## Cs2TlFeF6 (cesium thallium iron fluoride) (Fm-3m)
r2SCAN results
remark: doubtful: it includes the strain energy of another functional's geometry
enthalpy of formation: -2.71 eV per atom

## HfTiO4 (hafnium titanium oxide) (P2_1/c)
PBE results
enthalpy of formation: -3.28 eV per atom
observed: HfTiO4 (orthorhombic alpha-PbO2 type, disordered, Pbcn): formation enthalpy = -2034 kJ/mol (powder, 298 K, oxide-melt solution calorimetry with tabulated oxide enthalpies)

## LaFe2Ge2 (lanthanum iron germanide) (I4/mmm)
PBEsol results
enthalpy of formation: -0.52 eV per atom

## SiZrGe2O8 (Pmm2)
MACE-MPA-0 (machine-learned potential) results
remark: doubtful: it includes the strain energy of another functional's geometry
enthalpy of formation: -2.18 eV per atom

## Pt2Ti2S7Se (Cm)
PBEsol results
enthalpy of formation: -0.88 eV per atom

## TiCdO2Cl2 (Pmm2)
MS2 results
remark: doubtful: it includes the strain energy of another functional's geometry
enthalpy of formation: -1.92 eV per atom

## GeTiCSn (P3m1)
LAK results
remark: doubtful: it includes the strain energy of another functional's geometry
enthalpy of formation: 0.55 eV per atom

## Cs2ZrCl3I3 (R3m)
PBEsol results
enthalpy of formation: -1.77 eV per atom

## ZrSSe (C2)
PBEsol results
enthalpy of formation: -1.45 eV per atom

## GaSnSbTe4, 2D sheet
PBE results
enthalpy of formation: -0.16 eV per atom

## GaIn2PSb2 (P3m1)
rSCAN results
enthalpy of formation: -0.24 eV per atom

## Ag-Cu-Sn compound Ag5CuSn6 (P-3m1)
PBE+D3(BJ) results
remark: doubtful: it includes the strain energy of another functional's geometry
enthalpy of formation: 0.02 eV per atom

## Pt4NiSi5 (platinum nickel silicide) (P3m1)
revTPSS results
remark: doubtful: it includes the strain energy of another functional's geometry
enthalpy of formation: -0.45 eV per atom

## La2FeCoSi2 (lanthanum iron cobalt silicide) (P-4m2)
r2SCAN results
remark: doubtful: it includes the strain energy of another functional's geometry
enthalpy of formation: -0.55 eV per atom

## Sc-Ta-Mo compound ScTaMo4 (F-43m)
PBEsol results
remark: doubtful: it includes the strain energy of another functional's geometry
enthalpy of formation: -0.01 eV per atom

## Mo3CB2 (Amm2)
optB88-vdW results
enthalpy of formation: -0.07 eV per atom

## LuYOsCu (F-43m)
PBE results
enthalpy of formation: -0.28 eV per atom

## Li-Cu compound Li3Cu5 (P3m1)
PBEsol results
enthalpy of formation: 0.05 eV per atom

## Hg-Nb compound HgNb2 (P6_3/mmc)
MACE-MPA-0 (machine-learned potential) results
enthalpy of formation: 0.24 eV per atom

## Ga4Se3Te3 (C2/m)
r2SCAN+rVV10 results
remark: doubtful: it includes the strain energy of another functional's geometry
enthalpy of formation: -0.33 eV per atom

## KBiZr2O6 (potassium bismuth zirconium oxide) (I-42m)
PBEsol results
enthalpy of formation: -2.67 eV per atom

## Au-In compound AuIn3 (P4_2/mnm)
r2SCAN results
remark: doubtful: it includes the strain energy of another functional's geometry
enthalpy of formation: -0.04 eV per atom

## PbGeO2 (P4/nmm)
rVV10 results
enthalpy of formation: -1.18 eV per atom

## Ga3AsSb2 (P3m1)
LAK results
remark: doubtful: it includes the strain energy of another functional's geometry
enthalpy of formation: -0.32 eV per atom

## WTaNbC3 (tungsten tantalum niobium carbide) (P3m1)
MS2 results
remark: doubtful: it includes the strain energy of another functional's geometry
enthalpy of formation: -0.29 eV per atom

## Pb2ZrTiO6 (Pmm2)
PBE results
enthalpy of formation: -2.40 eV per atom

## Al5GaSb6 (aluminum gallium antimonide) (P31m)
vdW-DF-C09 results
remark: doubtful: it includes the strain energy of another functional's geometry
enthalpy of formation: -0.12 eV per atom

## Zr2SnCGe2 (P3m1)
r2SCAN+rVV10 results
enthalpy of formation: 0.21 eV per atom

## Mo9PtNiCu (P4mm)
LDA results
remark: doubtful: it includes the strain energy of another functional's geometry
enthalpy of formation: 0.06 eV per atom

## 211 MAX phase Nb2CAl
SevenNet-0 (machine-learned potential) results
enthalpy of formation: -0.56 eV per atom

## ThInTe (thorium indium telluride) (P4/nmm)
TPSS results
remark: doubtful: it includes the strain energy of another functional's geometry
enthalpy of formation: -0.83 eV per atom

## Al-In compound AlIn (Fd-3m)
r2SCAN+rVV10 results
remark: doubtful: it includes the strain energy of another functional's geometry
enthalpy of formation: 0.23 eV per atom